First-principles data

trigonal AgAl6Cu3 (P3m1) by GGA-PBEsol => mean atomic volume 15.2 Å3/atom
V2CrSi6 (C222) by BEEF-vdW => average DOS within approximately ±0.2 eV of the Fermi level 0.589 states/eV per atom
ZrNbCN (Pmma), +1% biaxial strain in the (001) plane, other dimensions held by SevenNet-0 (machine-learned potential) => energy difference ΔE with respect to the unstrained lattice 4.503 meV per atom, direction-averaged in-plane stress σip (positive for tension) 5.947 GPa
MgZn7O8 (Cm), -1.6% biaxial strain in the (100) plane by r²SCAN => length of lattice vector a 10.44 Å, b 6.385 Å, cell length c 7.806 Å, density 5.403 g/cm3, mean NN distance 1.962 Å, shortest O–X distance (X in the first shell) 1.948 Å
monoclinic AgInO8S2 (C2/m) by r²SCAN => length of lattice vector a 8.215 Å, b 5.336 Å, cell length c 7.383 Å, density 4.256 g/cm3, mean NN distance 1.600 Å, ∠(a, c) of the conventional cell 90.12 degrees
beta-silver gallium oxide, (100)-plane biaxial strain: -1% by HSE => strong-absorption onset (α = 10 μm⁻¹) 3.628 eV, optical reflectance for 589 nm light 15.80 %, RI at 589 nm 2.288, extinction coefficient k at 589 nm 0.242, RI at 193 nm 2.012, extinction coefficient k at 193 nm 0.534
monoclinic Ag2CdGeSe3Te (Cm), -1% uniaxial deformation along [100] by MACE-MPA-0+D3(BJ) (machine-learned potential) => energy difference ΔE with respect to the unstrained lattice 0.277 meV per atom, uniaxial normal stress (compression negative) -0.321 GPa
tetragonal BiGd2O2 (I4/mmm), [001]–[100] shear strain: +4.5% by GGA-PBEsol => magnetic moment per atom 2.79 μB per atom
triclinic AgAu3O4 (P-1), ordered P-1 structure with 57% unlike-atom pairs by SOGGA (remark: doubtful: it includes the strain energy of another functional's geometry) => E − E(P-1 order, 46% unlike pairs) -1.825 meV per atom
orthorhombic CoNi3 (Pmmn) by SevenNet-l3i5 (machine-learned potential) => lowest zone-centre optic mode frequency (negative when imaginary) 142.8 cm-1
hexagonal nickel nitride (P6322), -0.5% uniaxial deformation along [1-100] by r2SCAN+rVV10 => average DOS within approximately ±0.2 eV of the Fermi level 0.568 states/eV per atom
cubic CuPt7 (Fm-3m), -1% uniaxial deformation along [111] by r²SCAN => mean atomic volume 14.9 Å3/atom; vs observed: unstrained CuPt7 (Fm-3m): volume = 14.77 Å³/atom (diffraction)
cubic CrNbZn4 (F-43m) by PBEsol+SOC => average DOS within approximately ±0.2 eV of the Fermi level 0.371 states/eV per atom, maximum spin magnetic moment on a single atom 2.335 μB, maximum absolute m_orb over all atomic sites 0.029 μB
monoclinic CuMoP2Se6 (C2) by HSE => theoretical bandgap energy 1.16 eV
AlVNb2O8 (Cm), spins ferromagnetic by HSE => maximum spin magnetic moment on a single atom 1.821 μB
Pb2CdBeSe4 (P3m1) by r²SCAN => heat of formation -0.53 eV per atom
cubic AgAlScZn (F-43m), lattice fixed to that of ScCuZnAl by HSE => theoretical bandgap energy 0.00 eV
monoclinic BN2Sc (C2/m), ε = +2% along [100], all other strain components zero by rev-vdW-DF2 => average DOS within approximately ±0.2 eV of the Fermi level 0.138 states/eV per atom
Sc4Sb2SiP (P-3m1) by HISS => mean atomic volume 22.3 Å3/atom
tetragonal CuPPt5 (P4/mmm), (001)-plane biaxial strain: +0.75% by r2SCAN-L => average DOS within approximately ±0.2 eV of the Fermi level 0.779 states/eV per atom
orthorhombic PSeSn (Pnna), (001)-plane biaxial strain: -3% by r2SCAN+rVV10 => mean atomic volume 27.0 Å3/atom
orthorhombic Al6MoRu2 (Fmmm), (001)-plane biaxial strain: -0.5% by GGA-PBEsol => mean atomic volume 14.1 Å3/atom
orthorhombic Cd5HgSTe5 (Pmm2) by TASK => average electron effective mass 0.12 m0
tetragonal Ba3GeS4 (P4/mmm) by GGA-PBEsol => heat of formation -1.56 eV per atom
cubic H6NaPbRh (F-43m) by MACE-MPA-0 (machine-learned potential) => B0 41 GPa
Cd5S2SeTe2 (I4mm), at 2 GPa by GGA-PBEsol => mean atomic volume 22.7 Å3/atom
rhombohedral Cl6HgNa2Sn (R3) by r²SCAN => G_Hill 7.94 GPa, Hill-averaged Young's modulus 21.81 GPa, second-order elastic constant C11 39.00 GPa, second-order elastic constant C12 23.82 GPa, second-order elastic constant C13 23.79 GPa
trigonal MoNbS6Ti (P3m1), (0001)-plane biaxial strain: +2% by vdW-DF-C09 (remark: doubtful: the average over energy may be far from the value at the Fermi level itself, and can even change the other way) => average DOS within approximately ±0.2 eV of the Fermi level 0.512 states/eV per atom
CsAsO2 (P3121) by r²SCAN => mean atomic volume 22.5 Å3/atom
rhombohedral Sc8Se3Si4Te (R-3m) by r2SCAN+SOC => mean atomic volume 21.3 Å3/atom
tetragonal F4Gd3S2 (I4/mmm), -3% uniaxial deformation along [001] by PET-OMat-S (machine-learned potential) => energy difference ΔE with respect to the unstrained lattice 4.367 meV per atom, uniaxial normal stress (compression negative) -2.782 GPa
orthorhombic Co2NiPd6 (Fmmm), (001)-plane biaxial strain: +1.5% by GAM => average DOS within approximately ±0.2 eV of the Fermi level 1.194 states/eV per atom, spin polarization near the Fermi level -76.52 %, maximum spin magnetic moment on a single atom 2.203 μB